First-principles data

Q: What does PBE0@PBE give for rhombohedral ordered ZnS₀.₅Se₀.₅ [R3m] (ε = +2.4% along [0001], all other strain components zero)?
A: The computed smallest direct gap is 3.130 eV.

Q: What does PBE give for monoclinic Ag₂CO₃ [C2/m] (at a pressure of 2.5 GPa)?
A: The computed smallest direct gap is 0.389 eV.

Q: What does BLYP+D3(BJ) give for trigonal Mg₃Sb₂ [P3̄m1] (in the Mg₃Bi₂ lattice) (remark: doubtful: the gap is so narrow that the bands may be crossed or inverted)?
A: The computed smallest direct gap is 1.167 eV.

Task: estimate the PBE result for orthorhombic KScTi₂O₆ [Pmm2].
Answer: computed smallest direct gap 3.160 eV

Task: estimate the GW (G₀W₀@PBE) result for ZnSe ((001) biaxial strain, ε = -1%).
Answer: computed smallest direct gap 2.375 eV
When unstrained ZnSe (zincblende, F-43m) is measured, the band gap is 2.7 eV (298 K).

Q: What does HSE06 give for trigonal In₂Al₃BN₆ [P3m1]?
A: The computed smallest direct gap is 1.087 eV.

Task: estimate the HSE06@PBE result for rhombohedral RbLaAsCl [R3m] ((0001) biaxial strain, ε = +0.5%).
Answer: computed smallest direct gap 2.648 eV

Task: estimate the r2SCAN0 result for orthorhombic HfZrGe₂O₈ [Pmmm] ((001) biaxial strain, ε = +2%).
Answer: computed smallest direct gap 3.319 eV

Task: estimate the PBE result for monoclinic K₂Ge₂Se₅ [P2₁/m] (strained +2.25% in shear between [001] and [010]).
Answer: computed smallest direct gap 1.824 eV

Task: estimate the HSE06@PBE result for SiO2 [P6222] (+3% biaxial strain in the (10-10) plane, other dimensions held).
Answer: computed smallest direct gap 7.285 eV
In the lab, unstrained SiO2 (P42/mnm) shows an optical gap of 8.75 eV (single crystal, 290 K, optical absorption threshold).

Q: What does HSE06 give for orthorhombic ordered Sn₀.₅Si₀.₅O₂ [Cmmm] ((001) biaxial strain, ε = -1.5%)?
A: The computed smallest direct gap is 4.293 eV.

Task: estimate the PBEsol result for ScInAl2O6 [R3] (+2% biaxial strain in the (10-10) plane, other dimensions held).
Answer: computed smallest direct gap 3.373 eV

Task: estimate the PBE result for BaSrHf2O6 [P4/mmm] (+1% biaxial strain in the (001) plane).
Answer: computed smallest direct gap 3.826 eV

Q: What does LDA give for tetragonal TiSiO₄ [P4̄2₁m]?
A: The computed smallest direct gap is 1.478 eV.

Q: What does LDA give for trigonal CdAs₂O₆ [P3̄1m] ((0001) biaxial strain, ε = -1.5%)?
A: The computed smallest direct gap is 2.517 eV.

Task: estimate the HSE06@PBE result for a freestanding sheet of Al₂BN₃.
Answer: computed smallest direct gap 4.377 eV